Computed values

tetragonal Ca2FeMoBi4 (P-4m2, tetragonal), at 3 gigapascals / MACE-MPA-0 (machine-learned potential) / volume 25.2 Å^3/atom
cubic Cr3Si (Pm-3n, cubic) / r²SCAN / volume 11.2 Å^3/atom; vs lab value: volume 11.81 Å³/atom (diffraction)
tetragonal Ti2CrB2 (P4/mbm, tetragonal) / PET-OMat-S (machine-learned potential) / B_0 215 GPa
monoclinic AlB2N3 (Cm, monoclinic) / PBE / volume 8.8 Å^3/atom